First-principles data

| crystal | symmetry | system | method | remark | result | lab value |
|---|---|---|---|---|---|---|
| Ca<sub>4</sub>GdO(BO<sub>3</sub>)<sub>3</sub> | No. 8 | r2SCAN-optimized structure | HSE06 hybrid DFT | on the structure from r²SCAN, of the electrons alone, at long wavelengths | refraction index 1.71; birefringence 0.0359 | size of the birefringence 0.033 (single crystal, at 1064 nm) |
| Ni<sub>3</sub>B | No. 62 | - | vdW-DF3-opt2 | - | formation energy -0.26 eV atom⁻¹ | formation enthalpy -88.9 kJ/mol (orthorhombic, 298 K) |
| orthorhombic CaBr<sub>2</sub> | - | - | optB88-vdW | - | average volume per atom 32.3 Å³ per atom | volume 32.74 Å³/atom (diffraction) |
| A15 Nb<sub>3</sub>Au | - | - | r2SCAN+rVV10 | - | average volume per atom 17.6 Å³ per atom | volume 17.66 Å³/atom (diffraction) |
| CdCl2-type CoCl<sub>2</sub> | - | - | DFT (PBEsol) | - | average volume per atom 20.5 Å³ per atom | volume 21.09 Å³/atom (diffraction) |
| Heusler Co<sub>2</sub>TiAl | No. 225 | - | LAK | - | average volume per atom 13.0 Å³ per atom | - |
| K<sub>2</sub>EuSiSe<sub>5</sub> | No. 14 | - | r2SCAN0 | - | formation energy -1.34 eV atom⁻¹ | - |
| GdMnO<sub>3</sub> | No. 62 | - | HSE06 hybrid DFT | - | Debye temperature 478 K | Debye temperature 474 K (calorimetric, approximate, from low-temperature specific heat) |
| HfAu | P4/nmm | - | DFT (PBEsol) | - | formation energy -0.57 eV atom⁻¹ | - |
| L21 Ru<sub>2</sub>MnGa | - | - | revPBE+D3 | - | spin moment of manganese 2.50 Bohr magnetons | - |
| MAX-phase Ti<sub>2</sub>GaN | - | - | HSEsol | - | bulk modulus B<sub>0</sub> 189 GPa | bulk modulus 189 GPa (hexagonal, fit to compression data up to about 50 GPa) |
| UAs<sub>2</sub> | No. 129 | - | RPBE | - | average volume per atom 21.7 Å³ per atom | volume 21.15 Å³/atom (diffraction) |
| sphene (CaTiSiO<sub>5</sub>) | No. 15 | - | rVV10 | - | calculated E<sub>g</sub> (direct) 3.03 eV | - |
| MgCr2O4 | Fd-3m | - | BEEF-vdW | - | formation energy -2.29 eV atom⁻¹ | formation enthalpy -2.6223 eV/atom (spinel, 298 K) |
| LuNi | No. 62 | - | revPBE | - | formation energy -0.48 eV atom⁻¹ | formation enthalpy -95 kJ/mol (give or take 0.023, by high-temperature direct synthesis calorimetry) |
| marcasite-type RuSb<sub>2</sub> | - | - | PBE+D3 | - | longitudinal acoustic velocity (v<sub>L</sub>) 5.15 km/s; transverse acoustic velocity 3.04 km/s; Debye temperature 358 K | Debye temperature 359 K (single crystal, calorimetric, specific heat) |